DFT results

Within SevenNet-l3i5 (machine-learned potential), TiVO4 (space group Cmmm, no. 65) (ε_[001] = -1%, uniaxial) is found to have an energy relative to the unstrained structure of 0.769 meV atom⁻¹ and a uniaxial tensile stress (negative in compression) of -2.320 GPa.
Within PBE+D3(BJ), CrO3 (space group Ama2, no. 40) (ε_[001] = +0.75%, uniaxial) is found to have an atomic volume of 14.6 Å³/atom. As measured, unstrained CrO3 (Ama2) has a volume of 14.71 Å³/atom (diffraction).
Within r2SCAN, WMoAl10 (space group P312) (at 4 GPa) is found to have a N(E) within ~0.4 eV of EF of 0.170 states/eV per atom.
Within PBE, ZrMnSn2 (space group Pmm2) (spins alternating (001) planes) is found to have an atomic volume of 21.9 Å³/atom.
HfNb5N6 (space group P-6m2, no. 187) was studied in PBE, where its atomic volume equals 11.0 Å³/atom.
AlCu3 (space group Pmm2, no. 25) was studied in EAM (force field) (remark: doubtful: it relaxed to a cell whose proportions differ from the given one's by over 8%), where its atomic volume equals 13.1 Å³/atom.
HfZr2O6 (space group P-3m1) was studied in SCAN, where its calculated minimum direct band gap equals 4.234 eV.
A 2D slab of SnBiSbTe4 was studied in PBE, where its valence band maximum below the vacuum level equals 5.06 eV.
Within B3LYP, ordered Sn0.5Si0.5O2 (space group Cmmm, no. 65) is found to have a calculated VBM–CBM gap of 4.31 eV.
MnFePt3Ni3 (space group P-4m2, no. 115) (keeping the MnFeCo3Ni3 lattice) was studied in PBEsol, where its net magnetization equals 1.02 μB per atom.
Within PBEsol, ScAl2N3 (space group P3m1, no. 156) (keeping the GaAl2N3 lattice) is found to have a calculated minimum direct band gap of 2.999 eV.
HfTiSiGeO8 (space group I-4m2, no. 119) was studied in PBEsol, where its hole conductivity effective mass (directional harmonic mean) equals 2.445 mₑ.
Within PBE+U, LiMg2Cd3O8 (space group R3m, no. 160) is found to have a N(E) within ~0.4 eV of EF of 0.817 states/eV per atom.
VTiGe2Si2 (space group F222, no. 22) was studied in PET-OMat-S (machine-learned potential), where its bulk modulus K equals 140 GPa.
Mg5In (space group P-62m) was studied in PBE (remark: doubtful), where its N(E) within ~0.2 eV of EF equals 0.447 states/eV per atom.
Within PBEsol, PtPdSe4 (space group P21/c, no. 14) (ε_[001] = -1.6%, uniaxial) is found to have an atomic volume of 21.7 Å³/atom.